Simulation summary

Within MS2, CrMoN3F3 (Cm) is found to have a calculated energy band gap of 0.0 eV. Nb2MoN3 (P-3m1, trigonal) was studied in DFT-PBEsol, where its calculated energy band gap equals 0.0 eV. Within revTPSS, V3W4N7 (P3m1, trigonal) is found to have a calculated energy band gap of 0.0 eV. Within HSE06@PBE, Al3GaS6 (R3, rhombohedral) (under uniaxial strain of +2.25% in the [0001] direction, other dimensions fixed) is found to have a calculated energy band gap of 2.6 eV. 2H-GaP (+2.4% uniaxial deformation along [11-20]) was studied in PBE0@PBE, where its calculated energy band gap equals 2.4 eV. As measured, GaP (wurtzite, P63mc) has a band gap of 2.13 eV (nanostructure, 4 K). Within HSE06@PBE, GaAl3As3Sb (Cm, monoclinic) is found to have a calculated energy band gap of 1.5 eV. Within PBE+SOC, LaPt5 (P6/mmm, hexagonal) is found to have a calculated energy band gap of 0.0 eV. In the lab, it shows a band gap of 0 eV (CaCu5 type, a metal, no gap). ScGe2SbS5 (P3m1) was studied in GLLB-SC, where its calculated energy band gap equals 1.3 eV.